First-principles data

r2SCAN+rVV10 predicts that In4GaP3Sb2 (Imm2) (remark: doubtful: the gap is so narrow that the bands may be crossed or inverted) has a computed band gap of 0.14 eV.
HSE06 predicts that SrZnO2 (Cmcm) has a computed band gap of 3.77 eV. Experimentally, SrZnO2 (Pnma) has a band gap of 3.95 eV (nanostructure, optical absorption edge).
r2SCAN gives the N$_{4}$TiVZr$_{2}$ (11-20) surface (R3m) (d$_{slab}$ = 6.2 Å) a computed band gap of 0.00 eV.
PBEsol predicts that As$_{2}$W (C2/m) has a computed band gap of 0.00 eV.
TASK predicts that KZn4Bi3 (R-3m) has a computed band gap of 0.00 eV.
HSE06 gives the GaMg$_{2}$MnN$_{4}$ (110) surface (Pmn2$_{1}$) (d$_{slab}$ = 8.5 Å) a computed band gap of 1.92 eV.
GLLB-SC predicts that Br$_{6}$HfSn (C2/m) has a computed band gap of 3.52 eV.
HSE06 predicts that a (001) film of IrSbAs (about 9 Å thick (on the ordered crystal's own axes), with Bi for the outermost As) has a computed band gap of 0.00 eV.
PBEsol+DMFT gives Pd$_{3}$Se$_{2}$ (R32) a computed band gap of 0.00 eV.
HSE06 gives Ba$_{2}$CaCu$_{2}$O$_{6}$Zn (P4/mmm) a computed band gap of 0.00 eV.
PBEsol gives Cd$_{3}$Hg$_{4}$S$_{6}$Te$_{4}$Zn$_{3}$ (Cm) a computed band gap of 0.00 eV.
HSE06 gives AlGa$_{2}$InSe$_{6}$ (C2/c) a computed band gap of 1.07 eV.